[PET-OMat-S (machine-learned potential)] ordered GaAl0.5In0.5O3 [R3, #146], (0001) in-plane biaxial strain of -2%: volume = 10.2 Å³/atom
[r2SCAN] CoFe [Cmmm, #65]: net moment = 2.29 μB/atom; vs measured: CoFe (ordered CsCl type, Pm-3m): saturation moment per atom 2.5 μB (298 K, atomically ordered, approximate value)
[PBEsol] ordered YTa0.5Nb0.5O4 [C2, #5], uniaxially strained by -1.5% along [001]: longest distance from O to its first shell of neighbours = 1.939 Å, mean transverse strain = 0.492 %
[PW91] W5Ta [Cmmm, #65]: volume = 16.5 Å³/atom
[PBEsol] AuCuIn8 [C222, #21], (001) in-plane biaxial strain of -3%: mean in-plane stress, positive in tension = -2.935 GPa
[PET-OMat-S+D3(BJ) (machine-learned potential)] ordered In0.75Al0.25P0.25As0.75 [R3m, #160], (0001) in-plane biaxial strain of +0.75%: energy relative to the unstrained cell = 1.064 meV/atom, mean in-plane stress, positive in tension = 0.886 GPa
[MACE-MPA-0 (machine-learned potential)] Sc3GaO6 [R3, #146]: volume = 11.5 Å³/atom
[LDA] ordered Si0.75Ge0.25O2 [C2, #5]: mean electron mass = 0.59 m_e
[PET-MAD-S 1.6 (machine-learned potential)] ordered Si0.5Sn0.5 [P-3m1, #164]: lowest optical phonon at the zone centre (negative if imaginary) = 55.31 cm⁻¹
[PBE+D3] ordered CdSn0.5Ge0.5O3 [R3, #146] (remark: doubtful: it includes the strain energy of another functional's geometry): energy of formation = -1.46 eV/atom
[SevenNet-l3i5 (machine-learned potential)] ordered Hf0.25Zr0.75O2 [Immm, #71]: shear modulus (Hill average) = 87.27 GPa, Young's modulus (Hill average) = 228.4 GPa
[SevenNet-l3i5+D3(BJ) (machine-learned potential)] InCuGa2O4 [P-6m2, #187]: volume = 12.0 Å³/atom
[PBEsol] ε-Fe3Ge: volume = 11.6 Å³/atom; vs measured: volume 12.21 Å³/atom (diffraction)
[SevenNet-0 (machine-learned potential)] NaCl-type yttrium monoarsenide: shear modulus (Hill average) = 34.55 GPa, Young's modulus (Hill average) = 89.46 GPa, elastic constant C11 = 144.2 GPa, elastic constant C12 = 36.79 GPa, elastic constant C44 = 25.52 GPa, Poisson's ratio (Hill average) = 0.295
[SevenNet-l3i5+D3(BJ) (machine-learned potential)] InTe (indium(II) telluride) [R3m, #160] (remark: without LO-TO splitting): top optical phonon = 191 cm-1
[WC] InLiSe [P4/mmm, #123] (remark: doubtful): density of states within about 0.2 eV of the Fermi level = 0.358 states/eV per atom, mean Fermi velocity = 6.890 10⁵ m/s
[PBE+D3] wurtzite indium mononitride [P6_3mc, #186], (0001) in-plane biaxial strain of +1% (remark: without LO-TO splitting): top optical phonon = 534 cm-1; vs measured: InN (F-43m): highest zone-centre phonon 457 cm⁻¹ (film, Raman scattering)
[PBEsol] ordered Sn0.5Si0.5O2 [F-43m, #216]: Poisson's ratio (Hill average) = 0.403, longitudinal speed of sound in a polycrystal = 7.323 km/s, transverse speed of sound in a polycrystal = 2.952 km/s, elastic Debye temperature = 353.0 K
[r²SCAN+D3(BJ)] TiSnSe4 [P2/m, #10], (100) in-plane biaxial strain of -1%: density of states within about 0.2 eV of the Fermi level = 0.230 states/eV per atom, energy relative to the unstrained cell = 1.735 meV/atom, mean in-plane stress, positive in tension = -1.076 GPa
[MACE-MPA-0+D3(BJ) (machine-learned potential)] ordered Hf0.5Zr0.5O2 [P-4m2, #115], uniaxially strained by -1% along [001]: energy relative to the unstrained cell = 1.054 meV/atom, uniaxial stress, positive in tension = -3.039 GPa
[r2SCAN] wurtzite BeO [P63mc]: volume = 7.0 Å³/atom; vs measured: volume 6.90 Å³/atom (diffraction)
[r2SCAN] Ta2Nb2CN3 [Cm, #8], uniaxially strained by +1.5% along [100]: volume = 11.0 Å³/atom
[PBE] Ti3CN2 [Immm, #71]: density of states within about 0.2 eV of the Fermi level = 0.364 states/eV per atom
[PBE+D3(BJ)] CuI (copper monoiodide) [P3m1, #156]: density = 6.240 g/cm³, mean distance to the nearest neighbour = 2.593 Å, lattice constant a = 4.071 Å, lattice constant c = 21.19 Å, shortest distance from Cu to another atom = 2.590 Å; vs measured: CuI (F-43m): density 5.63 g/cm³ (298 K)